Simulation summary

V3C2 in R-3c was studied in BLYP, where its D(E) averaged from about 0.2 eV below to about 0.2 eV above EF equals 0.719 states/eV per atom.
PtAu3 in Pmm2 was studied in BEEF-vdW, where its D(E) averaged from about 0.2 eV below to about 0.2 eV above EF equals 0.432 states/eV per atom and its Fermi velocity averaged over the Fermi surface equals 7.273 10⁵ m/s.
HfRuRhGa in F-43m was studied in HSE06, where its D(E) averaged from about 0.2 eV below to about 0.2 eV above EF equals 0.049 states/eV per atom, its GH equals 118.3 GPa, its Hill-averaged Young's modulus equals 300.7 GPa, its elastic stiffness coefficient c11 equals 373.8 GPa, its elastic stiffness coefficient c12 equals 141.0 GPa and its elastic stiffness coefficient c44 equals 119.6 GPa.
Within GGA-PBEsol, Si7C in Pm is found to have a D(E) averaged from about 0.2 eV below to about 0.2 eV above EF of 0.095 states/eV per atom.
Within r²SCAN, AlGa in R-3m (on the lattice of MgGa) is found to have a D(E) averaged from about 0.2 eV below to about 0.2 eV above EF of 0.361 states/eV per atom, a Fermi velocity averaged over the Fermi surface of 14.66 10⁵ m/s, an intraband plasma frequency ωp (isotropic average) of 11.01 eV, an ωp (basal plane) of 11.00 eV, a c-axis Drude plasma frequency of 11.05 eV and a product of resistivity and electron mean free path, averaged over directions of 6.483 10⁻¹⁶ Ω m².
yttrium monosilicide (YSi) in Cmcm (on the lattice of YGa) was studied in LDA, where its D(E) averaged from about 0.2 eV below to about 0.2 eV above EF equals 0.598 states/eV per atom and its Fermi velocity averaged over the Fermi surface equals 4.015 10⁵ m/s.
NiCuAl in Cmcm (+2.4% biaxial strain in the (010) plane) was studied in GGA-PBEsol, where its D(E) averaged from about 0.2 eV below to about 0.2 eV above EF equals 0.310 states/eV per atom, its strain energy per atom equals 11.25 meV atom⁻¹ and its mean in-plane stress σ∥ (positive = tensile) equals 6.046 GPa.
PdGeTe in Pmn2_1 was studied in WC, where its D(E) averaged from about 0.2 eV below to about 0.2 eV above EF equals 0.370 states/eV per atom.
Ti4RuCu3 in P4mm was studied in LAK, where its D(E) averaged from about 0.2 eV below to about 0.2 eV above EF equals 0.798 states/eV per atom.
Within rVV10, Bi2Se5 in C2/m is found to have a D(E) averaged from about 0.2 eV below to about 0.2 eV above EF of 0.098 states/eV per atom.
Cu3Co in Pmmm was studied in HSE06, where its D(E) averaged from about 0.2 eV below to about 0.2 eV above EF equals 0.242 states/eV per atom, its spin polarisation of the electronic states near the Fermi level equals -7.16 % and its maximum site-projected spin moment equals 2.001 μ_B.
Within HSE06, ZrNbAlC in P63mc is found to have a D(E) averaged from about 0.2 eV below to about 0.2 eV above EF of 0.264 states/eV per atom.
LaRh2Zn3 in P6/mmm was studied in HISS, where its D(E) averaged from about 0.2 eV below to about 0.2 eV above EF equals 0.484 states/eV per atom.
Y2HfTi3Ir4 in C222 (-0.8% uniaxial strain along [100]) was studied in r²SCAN+SOC, where its D(E) averaged from about 0.2 eV below to about 0.2 eV above EF equals 0.904 states/eV per atom, its strain energy per atom equals 0.664 meV atom⁻¹ and its σ_uniaxial (tensile > 0) equals -1.101 GPa.
Within r²SCAN, TaPt2Ag in I4/mmm is found to have a D(E) averaged from about 0.2 eV below to about 0.2 eV above EF of 0.459 states/eV per atom, a Fermi velocity averaged over the Fermi surface of 2.749 10⁵ m/s, an intraband plasma frequency ωp (isotropic average) of 2.640 eV, an ωp (basal plane) of 2.657 eV, a c-axis Drude plasma frequency of 2.607 eV and a product of resistivity and electron mean free path, averaged over directions of 27.96 10⁻¹⁶ Ω m².
Within GGA-PBEsol, Sc2MnOs2Sn in P-3m1 is found to have a D(E) averaged from about 0.2 eV below to about 0.2 eV above EF of 0.457 states/eV per atom, a spin polarisation of the electronic states near the Fermi level of -47.48 %, a GH of 76.55 GPa, a Hill-averaged Young's modulus of 198.3 GPa, an elastic stiffness coefficient c11 of 279.5 GPa and an elastic stiffness coefficient c12 of 114.0 GPa.
Within LDA, NbWO4 in P2/m is found to have a D(E) averaged from about 0.2 eV below to about 0.2 eV above EF of 0.576 states/eV per atom.
Within GGA-PBEsol, TiBC in P6_3/mmc (on the lattice of ScBC) is found to have a D(E) averaged from about 0.2 eV below to about 0.2 eV above EF of 0.574 states/eV per atom, an intraband plasma frequency ωp (isotropic average) of 6.309 eV, an ωp (basal plane) of 6.131 eV, a c-axis Drude plasma frequency of 6.651 eV, a product of resistivity and electron mean free path, averaged over directions of 6.281 10⁻¹⁶ Ω m² and a basal-plane ρλ of 6.816 10⁻¹⁶ Ω m².
Within LDA, Nb5In in P4/mmm (+2.4% biaxial strain in the (001) plane) is found to have a D(E) averaged from about 0.2 eV below to about 0.2 eV above EF of 0.778 states/eV per atom.
Within rev-vdW-DF2, Hf4PtPd in P4/mmm is found to have a D(E) averaged from about 0.2 eV below to about 0.2 eV above EF of 0.551 states/eV per atom.
D019 Fe3Sn (-1.2% biaxial strain in the (0001) plane) was studied in HSE06, where its D(E) averaged from about 0.2 eV below to about 0.2 eV above EF equals 0.324 states/eV per atom, its spin polarisation of the electronic states near the Fermi level equals -24.39 %, its maximum site-projected spin moment equals 3.047 μ_B, its strain energy per atom equals 1.162 meV atom⁻¹ and its mean in-plane stress σ∥ (positive = tensile) equals -1.207 GPa. As measured, unstrained Fe3Sn (P63/mmc) has an ordered moment of 2.2 μB (for Fe, saturation magnetisation).
VMoPd in P4/nmm was studied in HSE06, where its D(E) averaged from about 0.2 eV below to about 0.2 eV above EF equals 0.682 states/eV per atom.
Sr2Cu in Pnnm (on the lattice of Sr2Au) was studied in GGA-PBEsol, where its D(E) averaged from about 0.2 eV below to about 0.2 eV above EF equals 0.656 states/eV per atom.
Within r²SCAN+rVV10, BaCuGe in P63/mmc is found to have a D(E) averaged from about 0.2 eV below to about 0.2 eV above EF of 0.683 states/eV per atom.